At the RPBE level, SnZnTe₂ (space group R3̄m) (at 2 GPa) shows a density of states within about 0.2 eV of the Fermi level of 0.256 states/eV per atom and a mean Fermi velocity of 6.676 10⁵ m/s.

In the lab, TiYO3 (Pnma) at ambient pressure shows an ordered moment of 0.753 μB (for Ti, 2 K, neutron powder diffraction). According to DFT-LDA, TiYO₃ (space group P3m1) (at 10 GPa) has a density of states within about 0.2 eV of the Fermi level of 0.461 states/eV per atom, a spin polarisation near the Fermi level of 74.51 % and a largest spin moment on one atom of 0.937 μB.

At the HSE06@PBE level, Mg₂ZnO₃ (space group P6̄m2) shows a calculated band gap of 3.7 eV.

Measurements on Al2O3 (corundum, R-3c) at ambient pressure find a static permittivity of 9.8 (possibly at 500 C). According to GGA-PBEsol, alpha-Al₂O₃ (at 5 GPa) has a static dielectric constant of 10.